First-principles data

- ScPt2Ga7 in I4/mmm: r²SCAN cell parameter a 4.207 Å, c-axis lattice parameter 19.54 Å, mass per unit volume 8.867 g/cm3, mean nearest-neighbour distance 2.604 Å
- wurtzite ZnSe in No. 186, +3% uniaxial strain along [11-20], other dimensions held: LDA harmonic mean of the directional hole effective masses 0.241 m_0, energy difference ΔE with respect to the unstrained lattice 6.711 meV atom⁻¹, uniaxial tensile stress (negative in compression) 3.205 GPa [experiment: unstrained ZnSe (F-43m): hole mass 0.6 m_e (density-of-states)]
- AlZn2SbO6 in R3: PBEsol calculated VBM–CBM gap 2.0 eV
- Cu6Fe2SnS8 in P-4m2: r²SCAN (remark: not the ground state) V/N 18 Å^3/atom [experiment: volume 18.22 Å³/atom (diffraction)]
- CoNiSn₂ in No. 11: PET-OMat-S (machine-learned potential) V/N 17 Å^3/atom
- Co₃Ru in No. 187: mBEEF (remark: doubtful: it includes the strain energy of another functional's geometry) E_form 0.1 eV per atom
- La2PdPtGa2N2 in P21/m: SCAN+rVV10 density of states within about 0.4 eV of the Fermi energy 0.315 states/eV per atom
- Ag7Sn in Fmmm: LDA E_form 0.0 eV per atom
- Hf₄Fe₃Rh in No. 123: HSE06 net spin moment 0.6 μ_B/atom
- Sr₂BiI in No. 166: PBEsol (remark: without LO-TO splitting) maximum zone-center phonon frequency (no LO-TO splitting) 131 cm^-1
- AgAl2S3I in Cm: PBEsol me* 0.24 m_0
- La4Ni3PtO10 in P-1, -1% biaxial strain in the (001) plane: r²SCAN largest single-site spin moment (m_max) 1.624 μB, energy difference ΔE with respect to the unstrained lattice 2.342 meV atom⁻¹, avg. in-plane stress (+ = tension) -2.659 GPa
- LiSnCl3 in P1: PBEsol compression modulus 13 GPa
- CaEuFe4Si4 in Cmmm, -3% biaxial strain in the (010) plane, other dimensions held: PBEsol net spin moment 0.9 μ_B/atom
- W4N3 in Cmmm: PET-MAD-S 1.6 (machine-learned potential) compression modulus 327 GPa
- MgB₂GeO₆ in No. 148, +1.5% shear strain between [1-100] and [0001]: PBEsol harmonic mean of the directional hole effective masses 1.477 m_0, energy difference ΔE with respect to the unstrained lattice 0.419 meV atom⁻¹, shear stress τ 1.072 GPa
- AgAuAl₂S₄ in No. 17, on the lattice of AgAuGa2S4: PBEsol (remark: doubtful) harmonic mean of the directional hole effective masses 0.733 m_0
- CoNi₄Ru₂Ge₄ in No. 156: PBEsol density of states within about 0.4 eV of the Fermi energy 0.827 states/eV per atom
- Ge₅Si₈C in No. 160, -3% biaxial strain in the (0001) plane: r²SCAN cell parameter a 3.698 Å, c-axis lattice parameter 66.34 Å, mass per unit volume 3.804 g/cm3, mean nearest-neighbour distance 2.259 Å, shortest bond length from Si to its first coordination sphere 2.203 Å, d_max from Si to its first coordination shell 2.389 Å
- cubic KMnCl₃, at 4 GPa: DD-r2SCANH net spin moment 0.0 μ_B/atom
- Sn₂PtS₆ in No. 164: r2SCAN+rVV10 c33 28.06 GPa, c44 11.42 GPa, ν (Hill average) 0.238
- WTiSi₂C₄ in No. 156, P3m1 order with 30% unlike pairs: MS-B86bl (remark: doubtful: it includes the strain energy of another functional's geometry) E_form 0.1 eV per atom
- SrCu₂O₂ in No. 141, +1% biaxial strain in the (110) plane: HSE06 V/N 15 Å^3/atom
- HBr in No. 194: LDA V/N 16 Å^3/atom [experiment: HBr (Cmc21): volume 23.36 Å³/atom (diffraction)]